Computed values

[SevenNet-l3i5 (machine-learned potential)] Cd4STeSe2 in Pc: volume = 30.4 Å³ per atom
[optPBE-vdW] KCdSbCl6 in P312, -3% equibiaxial strain in (0001): volume = 30.4 Å³ per atom
[BEEF-vdW] Y2ZrZn3 in C2/m: volume = 21.5 Å³ per atom
[HSE06] chalcopyrite AgInSe2 in I-42d, +1% equibiaxial strain in (110): volume = 28.6 Å³ per atom; vs observed: unstrained AgInSe2 (I-42d): volume = 27.27 Å³/atom (diffraction)
[HISS] K2ThCu2S4 in C2/m, under 3 GPa: volume = 21.9 Å³ per atom
[r2SCAN] CuHg2GaSe2S2 in P1: volume = 23.6 Å³ per atom
[Stillinger-Weber (force field)] hexagonal CdTe, +1% equibiaxial strain in (11-20): volume = 34.9 Å³ per atom; vs observed: unstrained CdTe (F-43m): volume = 34.01 Å³/atom (diffraction)
[rVV10] ZrPt2S3Se3 in P3m1: volume = 21.7 Å³ per atom
[HSE06] Pd3Cu5 in Cmmm: volume = 13.2 Å³ per atom
[optB88-vdW] W2Mo2Si7Ge in I4mm: volume = 14.1 Å³ per atom
[PBEsol] LaLuY2O6 in Pm, -0.5% uniaxial strain parallel to [100]: volume = 13.7 Å³ per atom
[r2SCAN] V2MoFe in Fm-3m: volume = 12.8 Å³ per atom